We ran PBEsol on the neutral point defect Vac$_{\mathrm{Si}}$ in MoNiSi (#216) (vs. pure elements, 24 atoms/cell) and found that its defect formation enthalpy ΔH$_{f}$ is 2.65 eV.

We ran PET-OMat-S (machine-learned potential) on Hf$_{5}$Zr$_{3}$Si$_{8}$ (#5) and found that its B$_{0}$ is 145 GPa.

We ran Stillinger-Weber (force field) on Hg$_{3}$Zn$_{2}$SeTe$_{4}$ (#8) and found that its volume per atom is 30.2 A^3/atom.

We ran PBE on the (010) surface of HfZrN2 (C2/m) (6.5 Å film) and found that its surface energy per unit area is 2.69 J/m².

When the neutral point defect Vac$_{\mathrm{Se}}$ in Cd$_{3}$HgSTe$_{2}$Se (#8) (vs. pure elements, 32 atoms/cell) is calculated with r2SCAN, the defect formation enthalpy ΔH$_{f}$ is 2.07 eV.

When Ba$_{2}$LaTaO$_{6}$ (#12) is calculated with PBEsol, the unit-cell edge length a is 10.49 Å, the b is 6.063 Å and the lattice parameter c is 6.148 Å.

When the point defect Ba$_{\mathrm{La}}$ (site 1 of 3) in Cs$_{3}$La$_{3}$Si$_{2}$I$_{4}$ (#9) (substitution level 1/6) is calculated with PBE, the total spin moment m$_{s}$ of the cell is 1 μ_B and the maximum atom-resolved spin moment is 0.147 μ_B.

We ran PBEsol on Sn$_{2}$Si$_{7}$Ge (#8) and found that its volume per atom is 22.8 A^3/atom.

When GaN (P63mc) is measured, the volume is 11.52 Å³/atom (diffraction). When wurtzite gallium(III) nitride is calculated with PBE, the volume per atom is 11.8 A^3/atom.

We ran PBEsol on a (11-20)-oriented hexagonal molybdenum phosphide surface (thickness t = 9.6 Å) and found that its average nearest-neighbor distance is 2.407 Å, its film thickness t from the outermost nuclear positions is 8.293 Å and its shortest interatomic distance is 2.360 Å.

We ran vdW-DF-cx on the point defect Pb$_{\mathrm{Na}}$ in NaLuO$_{2}$ (#141) (substitution level 1/8) and found that its total spin moment m$_{s}$ of the cell is 1 μ_B and its maximum atom-resolved spin moment is 0.426 μ_B.

We ran PBEsol on S substituting for P in CaCuP (P63/mmc) (1 in 8) and found that its density of states within about 0.4 eV of the Fermi energy is 0.316 states/eV per atom.

When TiO2 (rutile, P42/mnm) is measured, the electron affinity is 4 eV (single crystal, derived from Au barrier height, assuming effective mass 9 m0, Au Schottky barrier). When a (010)-oriented brookite titania surface (#61) (thickness t = 9.3 Å) is calculated with optB88-vdW, the EA is 5.34 eV.

We ran LDA on a (010)-oriented hafnium orthosilicate surface (#65) (thickness t = 9.8 Å) and found that its calculated lowest direct bandgap is 0.962 eV.

When a (010)-oriented magnesium metavanadate surface (#12) (thickness t = 6.9 Å) is calculated with BLYP, the EA is 4.43 eV.

When InGaAlP$_{3}$ (#156) is calculated with PBEsol, the B$_{0}$ is 78 GPa.